Computed values

- Al$_{3}$GaP$_{4}$ (P-43m): GW (G0W0@PBEsol) calculated E$_{g}$ 2.19 eV
- Pb$_{2}$Hg$_{3}$Zn$_{3}$S$_{8}$ (P3m1): DFT-PBE calculated E$_{g}$ 0.15 eV
- zirconium titanate (ZrTiO$_{4}$) (C2/m), +2.4% strain applied along the [010] axis: DFT-PBE calculated E$_{g}$ 3.29 eV; vs experimental value: unstrained ZrTiO4 (alloy, Pbcn): band gap 3.65 eV (diffuse reflectance at room temperature)
- WO3 (Pm-3m), +1% biaxial strain in the (001) plane: PBE0@PBE calculated E$_{g}$ 2.72 eV; vs experimental value: unstrained WO3 (P21/c): band gap 2.6 eV (bulk)
- GeSi$_{3}$ (R3m), +1.2% strain applied along the [0001] axis: DFT-PBE calculated E$_{g}$ 0.46 eV
- copper indium diselenide (CuInSe$_{2}$) (P-4m2): DFT-HSE06 (remark: doubtful: the pseudopotential, basis or grid may have caused an error) calculated E$_{g}$ 0.00 eV; vs experimental value: CuInSe2 (chalcopyrite, I-42d): band gap 1.02 eV (300 K)
- tantalum pentoxide (Ta$_{2}$O$_{5}$) (Cmmm), uniaxial ε_[100] = +3%, ε$_{⊥}$ = 0: DFT-PBE calculated E$_{g}$ 2.06 eV; vs experimental value: unstrained Ta2O5 (phase not stated): band gap 3.9 eV
- Pb$_{3}$ZrTi$_{2}$O$_{9}$ (P4mm), -1% strain applied along the [001] axis: PW91 calculated E$_{g}$ 1.56 eV